First-principles data

formula & space group & system & theory & remark & result & experiment \\
\hline
HfSi2N4 & Pm & - & GFN1-xTB (tight binding) & - & theoretical band gap 1.57 eV & - \\
ordered In0.5Ga0.5S0.5Se0.5 & R3m & - & PBE+D3 & - & mean electron mass 0.12 m_e & - \\
2H-WSe2 & - & - & DFT (LDA) & - & theoretical widest gap near the Fermi level 0.854 eV; theoretical gap between filled and empty levels 0.854 eV & band gap = 1.2 eV (indirect) \\
InGaMgO4 & R3m & - & DFT-HSE06 & - & theoretical band gap 3.71 eV & - \\
Sn2BiSb3Te8 & Pm & 2D form, 2 layers thick & rev-vdW-DF2 & - & theoretical band gap 0.38 eV & - \\
Sn2PtS3Se3 & Cm & 2D form, 1L & DFT-r2SCAN & doubtful & electron affinity 4.65 eV & - \\
Cu6In3Al2GaO12 & P-31m & - & DFT-PBE & - & volume 12.4 Å³/atom & - \\
TaNbCN & Cm & (010) surface, 7.5 Å film & DFT-r2SCAN & - & work function 4.29 eV & - \\
Pb4Si4C5Ge3 & Pm & - & DFT-r2SCAN & - & density 6.894 g/cm³; mean distance to the nearest neighbour 2.097 Å; lattice constant a 6.703 Å; lattice constant b 3.497 Å; lattice constant c 12.53 Å; β of the conventional cell 90.97 ° & - \\
MoP4 & C2/c & (010) surface, 11.1 Å film & DFT-PBEsol & - & mean distance to the nearest neighbour 2.239 Å; distance between the film's outermost nuclei 9.492 Å; shortest distance between two atoms 2.205 Å & - \\
D022 TiAl3 & - & - & DFT (LDA) & - & lattice constant a 3.784 Å; lattice constant c 8.499 Å; density 3.516 g/cm³; mean distance to the nearest neighbour 2.676 Å; shortest distance between two atoms 2.676 Å & a = 3.84, c = 8.58 Å (D0_22), density = 3.4 g/cm³ \\
CdI2-type H2ZnO2 & - & 2D form, 3 layers thick & revPBE+D3(BJ) & - & electron affinity 0.90 eV & - \\
GaN & P6_3mc & neutral N_{i} center, in-plane strain: +3.6% biaxial, plane: (0001), cell size: 36 atoms, μ_N at the N-rich limit & DFT (LDA) & doubtful: it includes the strain energy of another functional's geometry & defect formation energy 2.66 eV & - \\
ordered Mg0.5Zn0.5O & R-3m & (11-20) facet, film thickness 8.9 Å & HSE06@PBE & - & electron affinity 3.24 eV & - \\
ScBSe3 & I-4m2 & Co_{B} center, -1.5% biaxial strain in the (001) plane (indexed on the ordered cell), 1 in 5 & DFT (LDA) & doubtful: it includes the strain energy of another functional's geometry & substitution energy -0.31 eV & - \\
AuCuSn2 & P-3m1 & (10-10) facet, film thickness 3.7 Å & DFT-PBEsol & doubtful & density of states within about 0.2 eV of the Fermi level 0.543 states/eV per atom & - \\
rhombohedral perovskite LaAlO3 & - & - & RPBE & - & theoretical widest gap near the Fermi level 4.052 eV; theoretical gap between filled and empty levels 4.052 eV & band gap = 5.6 eV (perovskite) \\
Mo4SeS3Te4 & - & neutral Mo vacancy (next to 2 S, 1 Se and 3 Te) in a sheet, 36-atom cell & DFT-PBEsol & - & height between the outermost atoms 3.665 Å; mean outward shift of the defect site's first shell of neighbours -0.035 Å; largest shift of a host atom 0.348 Å & - \\
Ag & Fm-3m & - & optB88-vdW & - & volume 18.0 Å³/atom & volume = 17.05 Å³/atom (293 K, diffraction) \\
Al2GeSiO7 & Cm & (010) surface, 3.9 Å film & rigid-ion Morse (force field) & doubtful: the cell's symmetry or starting geometry may have kept it from a lower structure & surface energy 2.70 J/m2 & - \\
BiSbSe2Te & C2/m & 2D form, 1L & PBE0@PBE & - & theoretical band gap 1.97 eV & bulk BiSbSe2Te (phase not stated): band gap = 0.3 eV (single crystal, approximate, bulk gap of topological insulator) \\
Sn3PbSi4C5Ge3 & Pm & - & DFT (LDA) & doubtful: it includes the strain energy of another functional's geometry & energy of formation 0.58 eV/atom & - \\
NiNbO4 & P2/c & (001) surface, 9.9 Å film & DFT-PBEsol & - & electron affinity 6.71 eV & - \\
MgCdTe2 & P3m1 & (11-20) surface, 4.5 Å film & DFT (LDA) & - & mean distance to the nearest neighbour 2.709 Å; distance between the film's outermost nuclei 2.773 Å; shortest distance between two atoms 2.703 Å & - \\
H2CdO2 & P-3m1 & Bi substituting for Cd, 1 in 9 & PBE+D3(BJ) & - & lattice constant a 3.607 Å; lattice constant c 4.597 Å; mean distance from the doped site to its 6 nearest neighbours 2.392 Å; change in volume per atom 3.409 % & - \\
alpha-Ti & P63/mmc & (0001) surface, 9.2 Å film & MS2 & - & work function 4.61 eV & work function = 4.45 eV ((0001) face) \\
ordered Cd0.25Hg0.75I0.5Br1.5 & Pmm2 & - & MACE-MPA-0+D3(BJ) (machine-learned potential) & - & highest zone-centre vibration of the computed cell 175.3 cm⁻¹; energy of mixing from CdHg3I8 and CdHg3Br8 in the Pmm2 structure -4.138 meV/atom & - \\
ZnHfO3 & R3c & (11-20) surface, 7.9 Å film & DFT-PBE & doubtful: it includes the strain energy of another functional's geometry & surface energy 1.30 J/m2 & - \\
MgIn3 & I4/mmm & (100) facet, film thickness 6.9 Å & PBE+D3(BJ) & - & density of states within about 0.2 eV of the Fermi level 0.564 states/eV per atom & - \\
MnSnGe & P4/nmm & (100) surface, 10.8 Å film & DFT-PBE & not the ground state & density of states within about 0.2 eV of the Fermi level 0.677 states/eV per atom; spin polarisation near the Fermi level -17.02 %; largest spin moment on one atom 2.844 μB & - \\
ordered Sr0.5Ba0.5F2 & P4/mmm & neutral V_{F} center, periodic cell with 24 atoms & PW91 & doubtful & net spin moment of the cell 0.000 μB; largest spin moment on one atom 0.000 μB & - \\
NiZnSn2 & P-3m1 & (10-10) facet, film thickness 3.6 Å & DFT-PBEsol & - & density of states within about 0.2 eV of the Fermi level 0.674 states/eV per atom & - \\